DFT results

1. As2S2Se (space group R-3m): DFT-LDA (remark: doubtful: it includes the strain energy of another functional's geometry) E_f -0.18 eV per atom
2. Pd5Co2Sn (space group I4/mmm): HSE06 hybrid DFT net spin moment 0.64 μ_B/atom
3. HfNb2WC3 (space group R3m): SOGGA11 E_f -0.81 eV per atom
4. Y2Ni2Al (space group Immm): r2SCAN meta-GGA density of states within about 0.2 eV of the Fermi energy 0.656 states/eV per atom
5. GeHfO3 (space group P4mm): r2SCAN meta-GGA strong-absorption onset (α = 10 μm⁻¹) 3.685 eV, optical reflectance for 589 nm light 18.11 %, refractive index at 589 nm 2.482, imaginary part of the refractive index at 589 nm 0.000, imaginary part of the refractive index at 193 nm 1.788
6. Ga3PAs2 (space group C2/c): DFT (PBEsol) cell volume per atom 17.9 Å3/atom
7. Sn3Ti2SSe9 (space group P3m1): r2SCAN+rVV10 calculated VBM–CBM gap 0.19 eV
8. C8H12Cl4N4O2V2 (space group P-1): r2SCAN+D3(BJ) a-axis length 6.739 angstrom, length of lattice vector b 7.782 angstrom, cell parameter along the c axis 8.606 angstrom, crystallographic density Dx 1.775 g/cm³, ⟨dNN⟩ 1.326 angstrom, shortest bond length from Cl to its first coordination sphere 2.342 angstrom [experimental value: a = 7.024, b = 8.139, c = 8.712 Å (single crystal, 120 K, single-crystal X-ray diffraction, on the paper's own axes)]
9. Ag4CuAuNb2Te8 (space group I-4m2), 4.5 GPa: HSE06 hybrid DFT calculated smallest direct gap 1.794 eV
10. Y5Pb2O12 (space group C2/m): DFT (PBEsol) density of states within about 0.4 eV of the Fermi energy 0.757 states/eV per atom
11. Zr5Tl (space group P-62m): PET-OMat-S (machine-learned potential) Debye temperature ΘD from the average sound velocity 271.1 K
12. CsRb2MnO4 (space group I-42m), 0.5 GPa: rMS-RPBEl net spin moment 0.25 μ_B/atom
13. SrAl2HfO6 (space group P-6m2): DFT (PBEsol) cell volume per atom 13.0 Å3/atom
14. anatase titanium dioxide, strained +2.25% in shear between [001] and [100]: HSE06 hybrid DFT effective mass of electrons 0.61 mₑ [experimental value: unstrained TiO2 (anatase, I41/amd): electron mass = 1 m_e (single crystal)]
15. CaPdAgSn2 (space group C2): DFT (PBEsol) density of states within about 0.4 eV of the Fermi energy 0.404 states/eV per atom, energy difference ΔE with respect to the I-4m2 ordered configuration -30.07 meV atom⁻¹
16. MgBePb2P4 (space group I-4): DFT (PBEsol) B0 61 GPa